DFT results

Q: What does r2SCAN meta-GGA give for CoPt6Sn (space group P4/mmm) (+1% biaxial strain in the (001) plane)?
A: The volume per atom is 15.6 Å^3/atom.

Task: estimate the PET-OMat-S (machine-learned potential) result for Ti$_{6}$Al$_{3}$C$_{2}$N (space group #182) ((0001) biaxial strain, ε = -0.75%).
Answer: volume per atom 13.6 Å^3/atom

Q: What does PET-OMat-S (machine-learned potential) give for CoNi$_{2}$Cu$_{3}$Al$_{6}$ (space group #6)?
A: The volume per atom is 12.5 Å^3/atom.

Task: estimate the PET-OMAD-S+D3(BJ) (machine-learned potential) result for Al$_{2}$SeSCl$_{2}$ (space group #6) (ε_[010] = +1.2%, uniaxial).
Answer: volume per atom 23.4 Å^3/atom

Q: What does DFT (PBEsol) give for MnFe5Co6 (space group Cmmm) (remark: doubtful)?
A: The volume per atom is 10.5 Å^3/atom.

Q: What does PET-MAD-S 1.6 (machine-learned potential) give for BaYPb (space group #139)?
A: The volume per atom is 37.7 Å^3/atom.

Q: What does r2SCAN meta-GGA give for ordered PbS$_{0.2}$Te$_{0.8}$ (space group #166) ((11$\bar{2}$0) biaxial strain, ε = +2.25%)?
A: The volume per atom is 34.0 Å^3/atom.

Q: What does DFT (PBEsol) give for GaInAl2N4 (space group C2/m)?
A: The volume per atom is 9.7 Å^3/atom.

Q: What does DFT (PBEsol) give for Ag2In2STe3 (space group C2) (at 6 GPa)?
A: The volume per atom is 26.3 Å^3/atom.

Task: estimate the DFT (PBEsol) result for Pb$_{2}$MgSbBi (space group #36).
Answer: volume per atom 30.4 Å^3/atom

Task: estimate the SevenNet-l3i5 (machine-learned potential) result for CsUCuSe$_{3}$ (space group #63).
Answer: volume per atom 30.2 Å^3/atom
In experiments on CsUCuSe3 (Cmcm), the volume is 29.22 Å³/atom (153 K, diffraction).

Q: What does PET-OMat-S (machine-learned potential) give for V$_{3}$FeAl$_{2}$C$_{2}$ (space group #156) ((0001) biaxial strain, ε = -1%)?
A: The volume per atom is 11.5 Å^3/atom.

Q: What does rev-vdW-DF2 give for CdClI (space group #11) (ε_[001] = +1.2%, uniaxial)?
A: The volume per atom is 31.8 Å^3/atom.

Task: estimate the r2SCAN meta-GGA result for ordered Rb$_{1.5}$Na$_{0.5}$AuAs (space group #6).
Answer: volume per atom 31.0 Å^3/atom

Task: estimate the HSE06 hybrid DFT result for SrNiGa$_{6}$ (space group #123).
Answer: volume per atom 18.5 Å^3/atom

Task: estimate the DFT (PBEsol) result for magnesium indium oxide (space group #64).
Answer: volume per atom 12.3 Å^3/atom